{"compound": "Rb3PbF6", "space_group": "No. 14", "method": "r2SCAN", "shear elastic modulus [GPa]": 10, "Young's modulus E [GPa]": 26}
{"compound": "Y3ZrN4", "space_group": "No. 221", "method": "r2SCAN", "shear elastic modulus [GPa]": 143, "Young's modulus E [GPa]": 345}
{"compound": "Mg3Rh4As", "space_group": "I4/mmm", "method": "r2SCAN", "shear elastic modulus [GPa]": 80, "Young's modulus E [GPa]": 203}
{"compound": "In12V3TcO28", "space_group": "No. 44", "method": "r2SCAN", "shear elastic modulus [GPa]": 63, "Young's modulus E [GPa]": 168}
{"compound": "Ta5Os", "space_group": "C2/m", "method": "r2SCAN", "shear elastic modulus [GPa]": 91, "Young's modulus E [GPa]": 242}
{"compound": "SrGeO3", "space_group": "P212121", "method": "r2SCAN", "shear elastic modulus [GPa]": 30, "Young's modulus E [GPa]": 76}
{"compound": "ordered Sr1.75Ca0.25MnFeO6", "space_group": "No. 160", "method": "r2SCAN", "shear elastic modulus [GPa]": 105, "Young's modulus E [GPa]": 264}
{"compound": "TbFeSi2", "space_group": "No. 11", "method": "r2SCAN", "shear elastic modulus [GPa]": 76, "Young's modulus E [GPa]": 183}
{"compound": "Co3Os", "space_group": "No. 225", "method": "r2SCAN", "shear elastic modulus [GPa]": 88, "Young's modulus E [GPa]": 234}
{"compound": "BaMg2Ge2", "space_group": "No. 139", "method": "r²SCAN+rVV10", "shear elastic modulus [GPa]": 41, "Young's modulus E [GPa]": 97}
{"compound": "RuAuBe2", "space_group": "Fm-3m", "method": "r2SCAN", "shear elastic modulus [GPa]": 113, "Young's modulus E [GPa]": 288}
{"compound": "Sc2Rh5Sb", "space_group": "No. 55", "method": "r2SCAN", "shear elastic modulus [GPa]": 88, "Young's modulus E [GPa]": 228}
{"compound": "KMg4Al9Si9O36", "space_group": "P1", "method": "r2SCAN", "shear elastic modulus [GPa]": 55, "Young's modulus E [GPa]": 146}
{"compound": "TiTa2B2", "space_group": "P4/mbm", "method": "r2SCAN", "shear elastic modulus [GPa]": 178, "Young's modulus E [GPa]": 431}
{"compound": "La2SnAs", "space_group": "No. 166", "method": "r2SCAN", "shear elastic modulus [GPa]": 25, "Young's modulus E [GPa]": 65}
{"compound": "HfO2", "space_group": "No. 60", "method": "r2SCAN", "shear elastic modulus [GPa]": 83, "Young's modulus E [GPa]": 217, "experiment": "HfO2 (P21/c): shear modulus 109.2 GPa (powder, sonic resonance at room temperature); HfO2 (monoclinic, P21/c): Young's modulus 246 GPa (ceramic, 298 K)"}